Formula & Symmetry & System & Method & Remark & Result & experiment \\
\hline
Pb3ZrTi2O9 & P4mm & - & HSEsol & - & computed bandgap 2.76 eV & - \\
zincblende SiSn & - & - & PBE & - & formation enthalpy 0.15 eV per atom & - \\
CdZnTe2 & P3m1 & +1.5% biaxial strain in the (0001) plane, other dimensions held & PBE & - & lowest zone-center optical phonon frequency (negative if imaginary) 35.51 1/cm & - \\
K$_{2}$BiSbTe$_{4}$ & C2/m, monoclinic & in the Tl$_{2}$BiSbTe$_{4}$ lattice & PBE0 & - & computed bandgap 1.86 eV & - \\
zirconium nitride chloride & - & nanosheet, uniaxial strain of +1.5% in the sheet plane, transverse to the shortest primitive vector & r²SCAN & without LO-TO splitting & highest-frequency Γ mode without LO–TO splitting 671 1/cm & - \\
bct indium & - & - & PBE & - & DOS near E$_{F}$ (about ±0.2 eV) 0.439 states/eV per atom; average Fermi velocity 15.32 10⁵ m/s & - \\
Ti$_{3}$Ta$_{3}$Al$_{2}$C$_{4}$ & P$\bar{3}$m1, trigonal & - & LDA & - & average volume per atom 12.5 A^3/atom & - \\
HfSSe & P3m1, trigonal & - & rev-vdW-DF2 & without LO-TO splitting & highest-frequency Γ mode without LO–TO splitting 294 1/cm & - \\
GeSb$_{2}$Se$_{2}$Te$_{2}$ & R3m, rhombohedral & - & PBEsol & - & formation enthalpy -0.04 eV per atom & - \\
SnPtS$_{2}$Se$_{2}$ & P$\bar{3}$m1, trigonal & - & rev-vdW-DF2 & doubtful: the gap is so narrow that the bands may be inverted & conduction-band effective mass 0.33 m0 & - \\
HfW$_{2}$NbC$_{4}$ & Pmm2, orthorhombic & - & PBE & - & formation enthalpy -0.13 eV per atom & - \\
GeSiO$_{4}$ & I$\bar{4}$, tetragonal & biaxially strained by -1% in the (001) plane & WC & - & average volume per atom 14.4 A^3/atom & - \\
antimony sulfoiodide & Pnma, orthorhombic & under +4.5% shear between [010] and [100] & PBE+D3(BJ) & - & mean distance to the closest neighbouring atom 2.703 Å; shortest bond length from I to its first coordination sphere 3.099 Å; first-shell I bond distance (max.) 3.142 Å & - \\
In$_{3}$GaSe$_{3}$S & P3m1, trigonal & biaxially strained by +1.5% in the (0001) plane & SevenNet-l3i5+D3(BJ) (machine-learned potential) & - & average volume per atom 28.2 A^3/atom & - \\
B$_{3}$Al$_{2}$As$_{5}$ & C2, monoclinic & - & PBE & - & static ε$_{r}$ 11.9 & - \\
TiSiC$_{2}$ & P3m1, trigonal & biaxially strained by +2.4% in the (0001) plane & HSE06 & - & computed bandgap 1.77 eV & - \\
Heusler FeCo$_{2}$In & Fm$\bar{3}$m, cubic & - & RPBE & - & average Fermi velocity 5.671 10⁵ m/s; largest local magnetic moment (spin contribution) 2.805 μ_B & - \\
wurtzite magnesium oxide & P6$_{3}$mc, hexagonal & - & PBE & - & conduction-band effective mass 0.33 m0 & - \\
RbHg$_{3}$CoF$_{9}$ & P$\bar{6}$c2, hexagonal & - & r²SCAN & - & net magnetization 0.23 μ_B/atom & - \\
γ-indium monoselenide & - & - & PBE+D3(BJ) & - & average volume per atom 29.3 A^3/atom & - \\
Sn$_{6}$S$_{5}$Se & Amm2, orthorhombic & biaxially strained by -2% in the (001) plane & rev-vdW-DF2 & - & first-shell Sn bond distance (max.) 2.937 Å; strain along the (001) plane normal 1.023 % & - \\
SiGe & P3m1, trigonal & - & Tersoff (force field) & - & incompressibility 86 GPa & - \\
LiPdGa2 & Fm-3m & +2.4% biaxial strain in the (001) plane & r²SCAN & - & average volume per atom 14.4 A^3/atom & unstrained LiPdGa2 (Fm-3m): volume = 13.87 Å³/atom (diffraction) \\
AlVSe4 & - & sheet, -0.75% biaxial strain in its plane & PBEsol & - & electron work function 5.47 eV & - \\
rhombohedral bismuth ferrite & R3c, rhombohedral & biaxially strained by +0.5% in the (0001) plane & PBE & - & computed E$_{g}$^dir 1.043 eV & - \\
ZrPtS$_{4}$ & C2/m, monoclinic & +1.6% strain applied along the [001] axis & SCAN & - & computed E$_{g}$^dir 1.045 eV & - \\
D022 niobium trialuminide & I4/mmm, tetragonal & under +2.25% shear between [110] and [001] & PET-OMat-S (machine-learned potential) & - & E$_{strain}$ 2.508 meV atom⁻¹; shear stress component 2.211 GPa & - \\
NbWCr$_{2}$N$_{2}$ & P4/nmm, tetragonal & P4/nmm-ordered, unlike-pair fraction 0% & WC & doubtful: it includes the strain energy of another functional's geometry & E$_{rel}$ (reference: P4/nmm ordering, 50% unlike pairs) 0.929 meV atom⁻¹ & - \\
Ca$_{2}$Mn$_{2}$CuO$_{5}$ & Cmmm, orthorhombic & - & PBE+U & - & net magnetization 0.00 μ_B/atom & - \\
Ga2NP & P-6m2 & - & r2SCAN+D4 & - & average volume per atom 17.5 A^3/atom & - \\
alpha-CsCl & Pm-3m & at 1.5 GPa & GW (G0W0@LDA) & - & computed E$_{g}$^dir 7.819 eV & CsCl (Pm-3m) at ambient pressure: band gap = 8.3 eV \\
CaC2-type strontium carbide & - & +3% uniaxial deformation along [001], cell otherwise fixed & PET-OMat-S (machine-learned potential) & - & lowest zone-center optical phonon frequency (negative if imaginary) 175.9 1/cm & - \\